Computed values

compound, space group, system, experimental value, theory, remark, result
AgSbF₆, "R-3, No. 148", pressurized to 12 GPa, -, AK13, -, mean clamped-ion dielectric constant 2.423; n_∞ (orientational average) 1.556
Nb4TiMo3, P4/mmm, -, -, HSE06, -, DOS within ~0.2 eV of E_F 0.847 states/eV per atom
ZrTiGeS₆, "P3m1, No. 156", -, -, rVV10, -, stiffness matrix element C44 10.55 GPa; Poisson's ratio ν_H in the Hill approximation 0.252
SbGa₃Se₄Te₂, "Cm, No. 8", -, -, r2SCAN+SOC, doubtful: it includes the strain energy of another functional's geometry, E_form -0.44 eV per atom
ZrPtCoZn, I-4m2, -, -, PBEsol+SOC, -, DOS within ~0.2 eV of E_F 0.448 states/eV per atom; maximum spin magnetic moment on a single atom 0.989 Bohr magnetons; magnitude of the largest atomic orbital magnetic moment 0.034 Bohr magnetons
ordered KNa₀.₅Li₀.₅Te₀.₅Se₀.₅, "I2₁2₁2₁, No. 24", -, -, AK13, doubtful, harmonic mean of the directional hole effective masses 1.762 m₀
ordered Ga₀.₅Al₀.₅As, "P2₁/m, No. 11", -, -, PET-MAD-S 1.6+D3(BJ) (machine-learned potential), -, E_form -0.30 eV per atom
K₂NaNbO₄, "I-4, No. 82", -, -, PBEsol, -, polycrystalline shear modulus in the Voigt-Reuss-Hill approximation 10.00 GPa; isotropic Young's modulus in the Voigt–Reuss–Hill (VRH) scheme 27.18 GPa; stiffness matrix element C11 63.21 GPa; stiffness matrix element C12 27.33 GPa; stiffness matrix element C13 33.19 GPa
TiIrZnCu, "F-43m, No. 216", -, -, rMS-RPBEl, -, E_form -0.28 eV per atom
ordered KMg₀.₅Zn₀.₅AuSe₂, "C222, No. 21", -, -, PBEsol, -, CBM effective mass 0.37 m₀
SrMgTiPt₂, "I-4m2, No. 119", -, -, HSE06, -, calculated E_g 0.00 eV
Mg₂YSnN, "P4/mmm, No. 123", -, -, LDA, doubtful: it includes the strain energy of another functional's geometry, E_form -0.90 eV per atom
ordered Mg₀.₂₅Cd₀.₂₅Zn₀.₅S₀.₇₅Se₀.₂₅, "Cm, No. 8", -, -, DD-r2SCANH+SOC, -, calculated E_g 3.39 eV
rock-salt GaTe, Fm-3m, -, GaTe (C2/m): volume = 29.94 Å³/atom (diffraction), TM, -, volume 24.1 Å^3/atom
Ti₃TaIn₂, "P-3m1, No. 164", -, -, r2SCAN, -, electrical resistivity at 300 K 49.7 μΩ-cm
Ti2CuAl5, Cmmm, -, -, PBEsol, -, DOS within ~0.2 eV of E_F 0.338 states/eV per atom; polycrystalline shear modulus in the Voigt-Reuss-Hill approximation 88.93 GPa; isotropic Young's modulus in the Voigt–Reuss–Hill (VRH) scheme 214.0 GPa; Poisson's ratio ν_H in the Hill approximation 0.203; longitudinal wave velocity of the polycrystalline aggregate 7.596 km/s; transverse wave speed c_T in a polycrystalline solid 4.637 km/s